Formula; Symmetry; System; expt.; Functional; Remark; Result
orthorhombic Al2BAs3; Imm2; (010) slab, slab thickness = 17.1 Å; -; GGA-PBEsol; -; ionization potential (IP) 4.6 eV
monoclinic SrBiO2Cl; P21/m; neutral O vacancy defect (3-fold site), 30 atoms per supercell; undoped SrBiO2Cl (Cmcm): band gap = 3.5 eV (powder); DD-RSH-CAM; -; "theoretical largest eigenvalue gap in the neighborhood of the Fermi level 3.429 eV; theoretical electronic gap between occupied and empty levels 3.429 eV"
tetragonal RuCo2Cu; I-4m2; -; -; r²SCAN; -; formation energy 0.1 eV/atom
rhombohedral YSc6InN8; R3m; neutral Sc vacancy defect (site 4 of 6), 48 atoms per supercell; -; r²SCAN; doubtful: the moment doesn't fit the electron count, so bands are partly filled on this k-mesh; "net magnetic moment of the simulation cell (spin only) 2.118 μB; largest atomic spin magnetic moment 0.386 μB"
β-niobium subcarbide; -; W atom occupying a Nb lattice site, substitution level 1/18; -; HSE; -; DOS near EF (about ±0.4 eV) 0.307 states/eV per atom
orthorhombic LaCrB4; Cmmm; -; -; TM; doubtful: it includes the strain energy of another functional's geometry; formation energy -0.5 eV/atom
tetragonal ScAl3As4S16; I-4; -; -; HSE; -; theoretical band-gap energy 2.7 eV
hexagonal TiPo; P63/mmc; -; -; HSE; -; theoretical band-gap energy 0.0 eV